Computed values

Formula, Symmetry, Case, Functional, Theoretical minimum direct band gap [eV], observed
rock-salt lead(II) telluride, No. 225, -, HSE06@PBE, 0.947, "smallest direct gap 0.32 eV (rocksalt, 300 K)"
(100)-oriented InAlP2 surface, No. 31, 4.0 Å thick, hybrid DFT (HSE06), 2.993, "In0.5Al0.5P (zincblende random alloy, F-43m): smallest direct gap 2.6 eV (film, low-temperature optical absorption)"
HgSbS3, P-1, -, HSE06@PBE, 1.684, -
(10-10)-oriented wurtzite gallium(III) phosphide surface, -, 6.6 Å thick, DFT (r2SCAN), 1.953, "GaP (P63mc): band gap 2.19 eV (nanostructure, film, 10 K, photoluminescence excitation)"